Simulation summary

[r2SCAN+rVV10, corrected for spin-orbit coupling] ytterbium hexaboride (YbB6) in Pm-3m: ΔHf = -0.5 eV/atom
[rVV10] TlCr5Se8 in C2/m: ΔHf = -0.5 eV/atom
[DFT (r2SCAN)] calcium metatantalate (CaTa2O6) in Pnma: ΔHf = -3.3 eV/atom
[DFT (PBE)] LaNi12B6 in Cmc21: ΔHf = -0.4 eV/atom
[rev-vdW-DF2] ZrSiS in P4/nmm: ΔHf = -1.3 eV/atom
[rev-vdW-DF2] hexagonal cadmium(II) selenide: ΔHf = -0.6 eV/atom; vs lab value: formation enthalpy = -136.6 kJ/mol, or -0.7079 eV/atom (α, 298.15 K, emf)
[DFT (PBEsol)] tetragonal lanthanum carbide in I4/mmm: ΔHf = -0.1 eV/atom; vs lab value: formation enthalpy = -17 kcal/mol (298 K)
[hybrid DFT (HSE06)] bismuthyl iodate (BiO(IO3)) in Pca21: ΔHf = -0.6 eV/atom
[AM05] Mn3Sn in P63/mmc: ΔHf = 0.1 eV/atom
[BEEF-vdW, with its ensemble's spread] alpha-disodium molybdate: ΔHf = -2.1 eV/atom; vs lab value: formation enthalpy = -368 kcal/mol (298 K)
[DFT (PBE)] rubidium metaborate (RbBO2) in R-3c: ΔHf = -2.3 eV/atom; vs lab value: formation enthalpy = -971 kJ/mol, or -2.516 eV/atom (298 K)
[PET-OMATPES (a learned potential that was trained on r2SCAN), at its own relaxed structure and not DFT's] zinc-blende InAs in F-43m: ΔHf = -0.4 eV/atom; vs lab value: formation enthalpy = -58.6 kJ/mol (298 K)
[optB88-vdW] cubic calcium titanium trioxide: ΔHf = -3.4 eV/atom; vs lab value: CaTiO3 (Pnma): formation enthalpy = -397.4 kcal/mol, or -3.447 eV/atom
[LAK] perovskite potassium trifluorocobaltate(II): ΔHf = -2.8 eV/atom
[r2SCAN0] forsterite (Mg2SiO4) in Pnma: ΔHf = -3.1 eV/atom; vs lab value: formation enthalpy = -2178.5 kJ/mol (forsterite, 298 K)
[optB86b-vdW] SmPd2Al3 in P6/mmm: ΔHf = -0.9 eV/atom
[MS2] AlB2-type terbium diboride: ΔHf = -0.6 eV/atom
[DFT (r2SCAN)] A15 Mo3Ga in Pm-3n: ΔHf = -0.2 eV/atom; vs lab value: formation enthalpy = -66.4 kJ/mol (powder, high-temperature direct synthesis calorimetry)
[DFT (PBEsol)] alunite (KAl3(SO4)2(OH)6): ΔHf = -1.9 eV/atom; vs lab value: formation enthalpy = -5169.7 kJ/mol (298.15 K)
[vdW-DF-cx] scheelite hafnium germanate: ΔHf = -2.7 eV/atom
[hybrid DFT (HSE06)] BaNd2Ti3O10 in P21/m (remark: it relaxed far from the starting structure): ΔHf = -3.4 eV/atom
[PBE+D3] green phase BaDy2CuO5: ΔHf = -2.8 eV/atom
[r2SCAN, corrected for spin-orbit coupling] caesium antimony bromide (Cs3Sb2Br9) in P-3m1: ΔHf = -1.3 eV/atom
[MS2] ReB4 in P63/mmc: ΔHf = -0.1 eV/atom
[DFT (PBE)] C14 ScFe2 in P63/mmc: ΔHf = -0.3 eV/atom
[BLYP] Cs5P5Se12 in P-4: ΔHf = -0.6 eV/atom
[optB86b-vdW] wurtzite GaN in P63mc: ΔHf = -0.6 eV/atom; vs lab value: formation enthalpy = -100 kJ/mol
[DFT (r2SCAN)] cervantite (antimony dioxide): ΔHf = -1.5 eV/atom; vs lab value: formation enthalpy = -907.5 kJ/mol for Sb2O4 (cervantite, 298.15 K)
[optB86b-vdW] Na2CdGe2Se6 in Cc: ΔHf = -0.6 eV/atom
[vdW-DF2] disilver tungstate (Ag2WO4) in Pnn2: ΔHf = -1.6 eV/atom; vs lab value: Ag2WO4 (phase not stated): formation enthalpy = -221.2 kcal/mol, or -1.37 eV/atom (298 K)
[HSEsol] chalcopyrite cadmium germanium diarsenide in I-42d: ΔHf = -0.1 eV/atom; vs lab value: formation enthalpy = -64.8 kJ/mol
[r2SCAN, corrected for spin-orbit coupling] chalcopyrite zinc tin diarsenide: ΔHf = -0.3 eV/atom; vs lab value: formation enthalpy = -58.6 kJ/mol, or -0.152 eV/atom